Compound & Symmetry & System & lab value & Theory & Result \\
\hline
monoclinic Ag2CdSiSTe3 & Cm & - & - & rev-vdW-DF2 & Debye temperature from elastic constants 161.1 K \\
Y6WO12 & R-3 & -2.4% uniaxial strain along [0001] & unstrained Y6WO12 (R-3): volume = 13.48 Å³/atom (diffraction) & r2SCAN & atomic volume 13 A^3/atom \\